CdHgZn2Se4 [Cm] by hybrid DFT (HSE06) -> minimum first-shell distance around Cd 2.636 angstrom, distance from Cd to its farthest first-shell neighbor 2.645 angstrom
LaRh$_{2}$Si$_{2}$C [#139], lattice fixed to that of LaRh$_{2}$Si$_{2}$N by MACE-MPA-0 (machine-learned potential) (remark: without LO-TO splitting) -> highest phonon wavenumber at q = 0 (without LO–TO splitting) 1066 cm^-1
TaNiAl2 [P4/mmm] by DFT (PBEsol) -> B$_{0}$ 171 GPa
tantalum phosphide [#109] by DFT (PBEsol) (remark: without LO-TO splitting) -> highest phonon wavenumber at q = 0 (without LO–TO splitting) 409 cm^-1; vs measured: highest zone-centre phonon = 411 cm⁻¹ (single crystal, Raman at room temperature)
Cd2Zn4S2TeSe3 [C2], on the lattice of Mg2Zn4S2TeSe3 by DFT (PBEsol) (remark: doubtful) -> static dielectric constant κ 10.4
SrCu$_{2}$SiAs [#107] by DFT (PBEsol) -> lowest optical-branch frequency at the BZ center (negative for an imaginary mode) 68.37 cm^-1, ab-plane electron-phonon resistivity at room temperature 15.17 μΩ-cm, phonon-limited resistivity along the c axis at room temperature 18.44 μΩ-cm, electron-phonon coupling strength λ 0.261, electron mean free path at room temperature 12.24 nm
SbTlF$_{6}$ [#148] by hybrid DFT (HSE06) -> calculated E$_{g}$ 5.89 eV
ordered Ga$_{0.5}$Al$_{0.5}$As [#156], +0.5% isotropic strain within the (0001) plane by optPBE-vdW -> E$_{strain}$ 0.497 meV atom⁻¹, mean biaxial stress (tension positive) 0.733 GPa
Pt$_{2}$Ni$_{4}$AlGe$_{5}$ [#139] by DFT (r2SCAN) (remark: without LO-TO splitting) -> highest phonon wavenumber at q = 0 (without LO–TO splitting) 295 cm^-1
YZnAsO [#166] by DFT (PBEsol) -> θ$_{D}$ from the mean sound velocity 384.6 K
Fe2P-type Pd$_{2}$Ge by DFT (PBEsol) -> atomic volume 14.7 Å3/atom
CaZnGe [#216] by DFT (PBEsol) (remark: doubtful) -> electron-phonon coupling strength λ 0.144, electron mean free path at room temperature 15.66 nm
In$_{2}$PBi [#160] by PET-MAD-S 1.6 (machine-learned potential) -> lowest optical-branch frequency at the BZ center (negative for an imaginary mode) 23.50 cm^-1
Ca$_{3}$AgIn$_{2}$ [#123] by LAK -> calculated E$_{g}$ 0.00 eV
Pb2Sn2SeS2Te [Cm] by DFT (r2SCAN) -> atomic volume 28.7 Å3/atom
Al4S4BrClI2 [P1] by SG4 -> electron effective mass 0.55 m_e
manganese disilicide [#180] by DFT (r2SCAN) -> magnetization M 0.33 μ_B/atom
In$_{3}$BP$_{4}$ [#115] by MACE-MPA-0 (machine-learned potential) -> heat of formation 0.00 eV per atom
wurtzite cadmium selenide [#186], -1% isotropic strain within the (10$\bar{1}$0) plane by DFT (PBEsol) -> lowest optical-branch frequency at the BZ center (negative for an imaginary mode) 31.43 cm^-1
strontium bromide iodide [#62] by PET-OMat-S (machine-learned potential) -> atomic volume 34.5 Å3/atom
CsRbCa$_{2}$Bi$_{2}$ [#99] by HISS+SOC -> calculated E$_{g}$ 1.22 eV
BaSnSSe [#25] by DFT (PBEsol) -> atomic volume 30.6 Å3/atom
SrAg$_{2}$PbGe [#5] by vdW-DF3-opt2 -> density of states N(E) averaged over approximately E$_{F}$ ± 0.4 eV 0.328 states/eV per atom
Mo2SeTe3 [Pm] by vdW-DF2 -> atomic volume 28.5 Å3/atom